Formula	Space group	Functional	Result	expt.
Ti2SnO4	P-4	r²SCAN+U+rVV10	formation energy from the elements -2.75 eV per atom	-
neltnerite (CaMn$_6$SiO$_{12}$)	-	r²SCAN+U	volume 10.7 Å3/atom	volume 10.52 Å³/atom (diffraction)
Sn$_2$GeO$_6$	P321	r²SCAN+rVV10	volume 10.9 Å3/atom	-
Ge$_3$MoO$_6$	P$\bar{1}$	r²SCAN+U	volume 15.2 Å3/atom	-